SrCa4Zn [P4/mmm, no. 123] by r2SCAN → volume 38.4 Å³/atom
Nb14RhIr [Cmmm, no. 65] by r2SCAN → volume 17.4 Å³/atom
NbCrRuZn [F-43m, no. 216] by r2SCAN → volume 14.6 Å³/atom
CaCe2PN5 [I4/mcm] by r2SCAN → volume 13.0 Å³/atom
Ta5Fe [P4/mmm, no. 123] by r2SCAN → volume 16.9 Å³/atom
CsYGeSe3 [P21/m, no. 11] by r2SCAN+rVV10 → volume 32.2 Å³/atom
Mg4Pd3As [R-3m, no. 166] by r2SCAN → volume 16.6 Å³/atom
SrLa3In4 [P4/mmm, no. 123] by r2SCAN → volume 31.5 Å³/atom
BaCa2Ag3 [P4/mmm, no. 123] by r2SCAN → volume 27.6 Å³/atom
Zr2CoCu [Fm-3m] by r2SCAN → volume 17.0 Å³/atom
Rb2ZnMnCl6 [Fm-3m, no. 225] by r2SCAN+U+rVV10 → volume 24.5 Å³/atom
Ba2Pd2Zn [C2/c, no. 15] by r2SCAN → volume 26.4 Å³/atom
MgH2P2O7 [C2/c, no. 15] by r2SCAN → volume 10.1 Å³/atom
Pt4B [I41/amd, no. 141] by r2SCAN → volume 14.2 Å³/atom
thiourea phase I (CH4N2S) by r2SCAN+rVV10 → volume 10.5 Å³/atom
SrMg3Al [P21/m, no. 11] by r2SCAN → volume 27.3 Å³/atom
C7H15N3O6 [P1, no. 1] by r2SCAN+rVV10 → volume 8.1 Å³/atom; vs experimental value: volume = 8.51 Å³/atom (105 K, diffraction)
AgCd3Zr3F20 [P63/m] by r2SCAN → volume 15.0 Å³/atom; vs experimental value: volume = 14.71 Å³/atom (diffraction)
CsLiCu2Cl4 [I222, no. 23] by r2SCAN+rVV10 → volume 26.6 Å³/atom
La3Ir8In [R3m, no. 160] by r2SCAN → volume 18.6 Å³/atom
Ag2BiGeTe4 [I-42m, no. 121] by r2SCAN+rVV10 → volume 33.3 Å³/atom
BaRhIrSi2 [I-4m2, no. 119] by r2SCAN → volume 20.6 Å³/atom
MoSi [Cmcm] by r2SCAN → volume 14.0 Å³/atom
Ag2PuCl6 [P42/mnm, no. 136] by r2SCAN+U → volume 26.9 Å³/atom
CuZrSnS4 [Imma, no. 74] by r2SCAN → volume 21.1 Å³/atom
CuZnIn2 [Amm2] by r2SCAN → volume 18.9 Å³/atom
Sr2EuI6 [C2/m, no. 12] by r2SCAN+rVV10 → volume 44.9 Å³/atom
Ti5Tc4Cu [P4/mmm, no. 123] by r2SCAN → volume 14.7 Å³/atom
FrHF2 [I4/mcm, no. 140] by r2SCAN → volume 19.6 Å³/atom
NaLiU2S5 [I4/m, no. 87] by r2SCAN → volume 22.2 Å³/atom
Ca4GeAs [P4/mmm, no. 123] by r2SCAN → volume 29.4 Å³/atom
Mn4ZnInN2 [P-6m2] by r2SCAN → volume 13.3 Å³/atom